## LaYSn2Sb2O12 (space group P31m), +2.25% isotropic strain within the (0001) plane
hybrid DFT (HSE06) results
calculated min. direct gap: 3.369 eV

## Al3N2P (space group Cmc2_1), in the Ga3N2P lattice
GW (G0W0 from r2SCAN) results
calculated min. direct gap: 4.092 eV

## HfZrO4 (HZO) (space group I4_1/a), -1% isotropic strain within the (001) plane
DFT (LDA) results
calculated min. direct gap: 4.262 eV

## SiO2 (silica) (space group P2_1/c)
DFT (r2SCAN) results
calculated min. direct gap: 6.413 eV
lab value: SiO2 (P42/mnm): optical gap 8.75 eV (single crystal, 290 K, optical absorption threshold)

## Yb4Sb2O (space group I4/mmm), in the Eu4Sb2O lattice
TASK results
remark: 4f levels left out
calculated min. direct gap: 2.072 eV

## GaAl5As6 (space group Pmm2), -1.2% isotropic strain within the (001) plane
DFT (r2SCAN) results
calculated min. direct gap: 1.796 eV

## CsNaTlPO4 (space group I-4)
HLE17 results
calculated min. direct gap: 4.431 eV

## Ga4Al3PAs6 (space group R3m)
r2SCAN0 results
calculated min. direct gap: 2.721 eV